Simulation summary

Formula & Space group & System & Theory & Remark & Result & measured \\
\hline
AlTi4C2As & P-6m2 & - & optB88-vdW & doubtful: it includes the strain energy of another functional's geometry & formation enthalpy -0.9 eV atom⁻¹ & - \\
lanthanum iridium silicide (LaIrSi3) & I4mm & (001)-plane biaxial strain: -1% & r2SCAN meta-GGA & - & volume per atom 18 Å³/atom & unstrained LaIrSi3 (I4mm): volume = 18.04 Å³/atom (diffraction) \\
MoCo2Ni & Pmm2 & - & GGA-PBE & - & net spin moment 0.5 Bohr magnetons per atom & - \\
scandium aluminate & Pm-3m & - & GGA-PBE & - & volume per atom 10 Å³/atom & ScAlO3 (Pnma): volume = 9.30 Å³/atom (283 K, diffraction) \\
In4Se3S & P3m1 & - & PBE0 & - & calculated Eg (direct) 1.735 eV & - \\
Ru-Ni compound RuNi & P3m1 & - & DFT-LDA & - & volume per atom 12 Å³/atom & - \\
TaWS2Se2 & P-6m2 & - & DFT-LDA & doubtful: it includes the strain energy of another functional's geometry & formation enthalpy -0.9 eV atom⁻¹ & - \\
TiWAl2 & I4/mmm & - & r2SCAN meta-GGA & - & N(E) within ~0.2 eV of EF 0.486 states/eV per atom; mean carrier speed at the Fermi energy 4.557 10⁵ m/s & - \\
samarium platinum silicide (SmPtSi3) & I4mm & (001)-plane biaxial strain: -1.5% & SevenNet-l3i5 (machine-learned potential) & - & E_strain 3.039 meV per atom; mean in-plane stress (negative in compression) -1.838 GPa & - \\
CrOCl & - & sheet & BLYP & - & net spin moment 1.0 Bohr magnetons per atom & - \\
Mo-Fe-Al compound MoFeAl6 & C2/m & (100)-plane biaxial strain: -2.4% & GGA-PBEsol & - & volume per atom 14 Å³/atom & - \\
magnesium zinc oxide (MgZn3O4) & P3m1 & - & GGA-PBEsol & - & volume per atom 12 Å³/atom & - \\
Al4Ga2AsPSb4 & P3m1 & - & GGA-PBE & - & lattice parameter a 4.259 Å; length of lattice vector c 20.89 Å; mass per unit volume 4.251 g/cm3; mean nearest-neighbor separation 2.562 Å & - \\
vanadium tin germanide (V6SnGe) & Pm-3 & - & GGA-PBE & - & lattice parameter a 4.867 Å; mass per unit volume 7.158 g/cm3; mean nearest-neighbor separation 2.412 Å; distance from vanadium to the closest atom in its first coordination shell 2.308 Å; longest V–X distance (X = first-shell neighbor) 2.982 Å & - \\
iron(II) telluride & Cmme & (001)-plane biaxial strain: -1.2% & DFT-LDA & - & N(E) within ~0.4 eV of EF 0.837 states/eV per atom; largest atomic spin magnetic moment 1.768 μ_B & unstrained FeTe (P4/nmm): ordered moment = 2 μB (for Fe, approximate, slightly off-stoichiometric) \\
Fe-Pt-Ni compound Fe2Pt3Ni3 & Cmmm & under uniaxial strain of -1.5% in the [010] direction & EAM (force field) & - & volume per atom 12 Å³/atom & - \\